Computed values

Formula; Space group; System; Theory; Theoretical energy gap [eV]; experiment
Mg3ZnO4; Pmmm, orthorhombic; -; HSE03; 4.6; -
GeSe2; Pa-3; (110) surface, 7.2 Å film; PBEsol; 0.0; bulk GeSe2 (amorphous, glass): optical gap = 2.24 eV (approximate)
AuAg3; -; (0001)-oriented slab, about 9 Å thick; WC; 0.0; -
K3S2O; P3, trigonal; -; LDA; 1.2; -
LiInO2; I41/amd; -; PBE+D3(BJ); 1.8; band gap = 4.0 eV (tetragonal, powder, UV-vis diffuse reflectance)
Zn2SSe (11-20) surface; P3m1, trigonal; 7.8 Å film; HSE06@PBE; 3.5; -
Ti2MnFe9N3; P-3m1, trigonal; -; RPBE; 0.0; -
calcium boride (110) surface; Pm-3m, cubic; 14.7 Å film; PBE; 0.0; bulk CaB6 (cubic hexaboride, Pm-3m): band gap = 1.15 eV (single crystal, ARPES combined with RIXS and x-ray absorption)